Calculated properties

r²SCAN+D3(BJ) predicts that the (010) face of Ti₂Se₃ [P2₁/m] (7.0 Å thick) has an electron affinity of 4.8 eV.
r²SCAN+D3(BJ) predicts that a two-dimensional (2D) nanosheet of ordered Hf₀.₅Zr₀.₅SeTe [Pm] (N = 2 layers) (remark: doubtful) has an electron affinity of 5.0 eV.
GGA-PBEsol predicts that the (11-20) surface of CsTlO2 [R-3m] (5.3 Å film) has an electron affinity of 2.7 eV.
r2SCAN meta-GGA gives the (110) surface of La2Se3 [P21/m] (11.3 Å film) an electron affinity of 4.1 eV.
HSEsol predicts that the (010) face of Mn₂HfWO₈ [Cmmm] (7.0 Å thick) (remark: not the ground state) has an electron affinity of 5.0 eV.
HSEsol predicts that the (10-10) surface of KRhSe2 [P-3m1] (9.9 Å film) has an electron affinity of 3.5 eV.
HSE06 hybrid DFT predicts that the (100) face of Ba₃SiCl₂ [Immm] (9.4 Å thick) has an electron affinity of 1.9 eV.
DFT-LDA predicts that the (010) surface of CsSnF3 [Pnma] (6.8 Å film) has an electron affinity of 2.2 eV.
In experiments on SnS (orthorhombic (GeS-type, Pnma)), the electron affinity is 3.78 eV ((100) face, photoemission plus optical absorption). GGA-PBEsol gives the (100) face of SnS [I4/m] (11.1 Å thick) an electron affinity of 4.1 eV.
r²SCAN+D3(BJ)-ATM gives the (001) face of LaAl₃O₆ [C2/c] (10.9 Å thick) an electron affinity of 1.9 eV.
HSE06 hybrid DFT predicts that the (112̄0) face of ordered In₀.₂Ga₀.₈P [R3m] (3.9 Å thick) has an electron affinity of 3.5 eV.
optB88-vdW gives the (001) face of ordered Sn₀.₂₅Ge₀.₇₅ [Cmcm] (d_slab = 6.3 Å, hydrogen termination) an electron affinity of 3.9 eV.
SG4 predicts that the (112̄0) face of ZnGaAsS [R3m] (5.9 Å thick) has an electron affinity of 4.2 eV.
HSE06 hybrid DFT gives the (11-20) surface of RbAuTe [P63/mmc] (4.7 Å film) an electron affinity of 1.9 eV.
PBEsol+D3(BJ) predicts that the (101̄0) face of Ga₆P₅As [P31m] (17.4 Å thick) has an electron affinity of 3.9 eV.
GGA-PBEsol gives the (100) face of Rb₂HgGeSe₄ [I4̄] (3.9 Å thick) an electron affinity of 3.8 eV.
HSE12 gives the (112̄0) face of NaLuO₂ [R3̄m] (9.9 Å thick) an electron affinity of 1.3 eV.
r²SCAN+rVV10 gives a two-dimensional (2D) nanosheet of MnAs₂F₁₂ [P1̄] (1L nanosheet) an electron affinity of 5.2 eV.
mTASK predicts that the (100) surface of Si2GeSn [Fmm2] (12.1 Å film, hydrogen-capped) has an electron affinity of 3.2 eV.
r²SCAN+D4 gives the (110) face of BeCN₂ [I4̄2d] (5.4 Å thick) an electron affinity of 1.4 eV.
rVV10 predicts that a two-dimensional (2D) nanosheet of BiSbSe₃ [Pmn2₁] (N = 2 layers) has an electron affinity of 4.7 eV.
DFT-LDA gives the (112̄0) face of BaSiF₆ [R3̄m] (10.8 Å thick) an electron affinity of 1.6 eV.
DFT-LDA predicts that a sheet of WMoS2Se2 (remark: doubtful) has an electron affinity of 3.9 eV.
HSE06 hybrid DFT gives the (110) face of TlPS₃ [Immm] (10.2 Å thick) an electron affinity of 3.4 eV.